First-principles data

DFT (r2SCAN) run on Au2ScYSi2 [P3m1, No. 156], under an applied pressure of 4 GPa finished: volumetric strain = -3.377 %
r2SCAN+D3(BJ) run on CuS2C2O6F6 [P-1, No. 2], -0.5% strain applied along the [010] axis finished: largest on-site spin moment = 0.743 Bohr magnetons, strain energy Es = 0.157 meV/atom, uniaxial normal stress (compression negative) = -0.176 GPa
r2SCAN+D3(BJ) run on Bi2Sb2O3 [R-3m, No. 166] finished: E_form = -0.69 eV atom⁻¹
DFT (r2SCAN) run on BaSnO3 (barium tin oxide) [R-3m, No. 166] finished: computed bandgap = 3.06 eV [experimental value: BaSnO3 (cubic perovskite, Pm-3m): band gap = 3.17 eV (single crystal, 5 K, optical absorption)]